Calculated properties

We ran r2SCAN on Hf2VRh (P4/mmm) and found that its calculated band gap Eg is 0.0 eV.
When the (0 1 0) face of orthorhombic ordered W0.5Mo0.5 (Cmme) (6.7 Å thick film) is calculated with r2SCAN, the vacuum work function is 4.9 eV.
When a Sn substitutional on Sb in a sheet of Sb2Se3 (1 out of 14) is calculated with PBE (remark: doubtful: it includes the strain energy of another functional's geometry), the ΔE_sub is 0.0 eV.
We ran PBEsol on the (0 1 0) face of monoclinic TaVO5 (P21/m) (7.4 Å thick film) and found that its nearest-neighbor distance averaged over all atoms is 1.773 Å, its height difference between the highest and lowest nuclei in the film is 6.299 Å and its shortest interatomic distance d_min is 1.607 Å.
When a Sn substitutional on Ga in a sheet of NiGa2S4 (1 out of 8) is calculated with PBEsol+U (remark: not the ground state; doubtful: the moment doesn't fit the electron count, so bands are partly filled on this k-mesh), the total spin moment per cell is 7.875 μB and the largest atomic spin magnetic moment is 1.581 μB.
We ran PBE+D3(BJ) on a Te substitutional on Cl (site 4 of 4) in triclinic ordered Hf0.5Zr0.5Cl4 (P1) (1 out of 24) and found that its a-axis lattice constant is 6.250 Å, its b is 6.430 Å, its cell parameter along the c axis is 7.358 Å, its avg. dopant–NN distance (2 neighbors) is 2.928 Å and its atomic volume change ΔΩ/Ω0 is 1.866 %.
We ran PBE on a neutral Cu antisite on the Li site in tetragonal LiCuIn2Se4 (I-4) (relative to the pure elements, supercell of 32 atoms) (remark: doubtful: it includes the strain energy of another functional's geometry) and found that its E_form is 1.9 eV.
When Cd4P6ICl (C2) is calculated with PET-OMat-S (machine-learned potential), the bulk modulus K is 39 GPa.
We ran rSCAN on a neutral missing Al atom in trigonal ScInAlN3 (P3m1) (supercell of 24 atoms) (remark: doubtful: the moment doesn't fit the electron count, so bands are partly filled on this k-mesh) and found that its total spin moment per cell is 2.622 μB and its largest atomic spin magnetic moment is 0.420 μB.
We ran PBE on the (11-20) face of hexagonal TiNbN2 (P-6m2) (4.4 Å thick film) and found that its vacuum work function is 3.8 eV.
When tetragonal Rb2Mg2SbBi (P4mm) is calculated with HSE06@PBE, the calculated largest spacing between adjacent energy levels near the Fermi level is 1.318 eV and the calculated energy separation between the highest filled and lowest empty states is 1.318 eV.
When a sheet of BiSb3SeSTe4 is calculated with HSE06@PBE, the ionization energy is 5.1 eV.
We ran PBE+D3 on beta-InSe and found that its calculated band gap Eg is 0.4 eV. Experiment gives it a band gap of 1.34 eV (as the energy of the lowest free exciton, at 17 K, by optical absorption, on a single crystal).
When an ultrathin sheet of monoclinic InNbP2Br2 (Pm) (thickness 1 layer) is calculated with SevenNet-0+D3(BJ) (machine-learned potential), the energy of cleavage is 0.3 J/m2.
We ran LAK on the (1 0 0) face of orthorhombic NbVO5 (Pmn21) (9.3 Å thick film) (remark: doubtful: it includes the strain energy of another functional's geometry) and found that its γ_surf is 0.8 J/m2.
We ran PET-MAD-S 1.6 (machine-learned potential) on a neutral missing Ti atom (site 3 of 4) in orthorhombic ordered Hf0.25Ti1.75N (Amm2) (relative to the pure elements, supercell of 24 atoms) and found that its E_form is 3.7 eV.
We ran r2SCAN on the (0001) face of hexagonal Na3Bi (P63/mmc) (4.8 Å thick film) and found that its γ_surf is 0.3 J/m2.
When the (1 0 0) face of C54 TiGe2 (Fddd) (5.0 Å thick film) is calculated with PBE+rVV10L, the vacuum work function is 4.0 eV.
When Al2PSb (R3m) is calculated with MACE-MPA-0 (machine-learned potential), the cell volume per atom is 25 Å³ per atom.
When a Cd substitutional on As in trigonal K2As2SnS6 (P-3) (1 out of 6) is calculated with optB88-vdW, the calculated largest spacing between adjacent energy levels near the Fermi level is 1.084 eV and the calculated energy separation between the highest filled and lowest empty states is 0.000 eV. In experiments on undoped K2As2SnS6 (P-3), the band gap is 1.89 eV (powder, diffuse reflectance).
When the (1 0 0) face of monoclinic MgHfTiO5 (C2/m) (10.0 Å thick film) is calculated with PBEsol, the nearest-neighbor distance averaged over all atoms is 1.909 Å, the height difference between the highest and lowest nuclei in the film is 9.449 Å and the shortest interatomic distance d_min is 1.702 Å.
When the (11-20) face of rhombohedral ordered Cd0.75Zn0.25S0.5Se0.5 (R3m) (6.2 Å thick film) is calculated with PBE+D3 (remark: doubtful: it includes the strain energy of another functional's geometry), the γ_surf is 0.5 J/m2.
When Heusler TiFe2Sn (Fm-3m) is calculated with r2SCAN, the ΔHf is -0.1 eV atom⁻¹.
We ran vdW-DF on a neutral Cl vacancy in rock-salt NaCl (Fm-3m) (32-atom cell, Cl-rich) (remark: doubtful: it includes the strain energy of another functional's geometry) and found that its E_form is 5.8 eV.
When trigonal MgAl2H8 (P-3m1) is calculated with SCAN (remark: doubtful: it includes the strain energy of another functional's geometry), the ΔHf is -0.1 eV atom⁻¹. Experiment gives it a formation enthalpy of -70.6 kJ/mol (at 298.15 K).
When a neutral Mn antisite on the Au site in cubic AuMn (Pm-3m) (supercell of 32 atoms, under gold-rich conditions) is calculated with PBEsol, the E_form is 1.3 eV.
When a Pb substitutional on Au (site 1 of 2) in orthorhombic Cs4AgAu3O4 (Fmm2) (1 out of 9) is calculated with PBEsol, the total spin moment per cell is 1 μB and the largest atomic spin magnetic moment is 0.047 μB.
When trigonal ordered HfS0.5SeTe0.5 (P3m1) is calculated with PBE+D3(BJ) (remark: doubtful), the density of states N(E) averaged over approximately EF ± 0.4 eV is 0.180 states/eV per atom.
When tetragonal Sr2TiSnO6 (I4/m) is calculated with MACE-MPA-0 (machine-learned potential) (remark: doubtful: the cell and its end members may not have kept one structure), the mixing energy relative to SrTiO3 and SrSnO3 in the I4/mcm structure is 1.341 meV atom⁻¹.
When the (11-20) surface of ScAlO3 (R3c) (7.6 Å film) is calculated with SevenNet-l3i5 (machine-learned potential), the γ_surf is 1.4 J/m2.
When the (1 1 0) face of tetragonal ordered Zr0.5Ti0.5N (P4/mmm) (4.4 Å thick film) is calculated with PBEsol, the density of states N(E) averaged over approximately EF ± 0.2 eV is 0.525 states/eV per atom.
When a neutral missing Ga atom (next to 1 Ga and 3 Se) in a sheet of ordered GaSe0.5S0.5 (supercell of 36 atoms) is calculated with HSE06+D3(BJ), the calculated largest spacing between adjacent energy levels near the Fermi level is 1.869 eV, the calculated energy separation between the highest filled and lowest empty states is 0.574 eV, the total spin moment per cell is 1 μB and the largest atomic spin magnetic moment is 0.260 μB.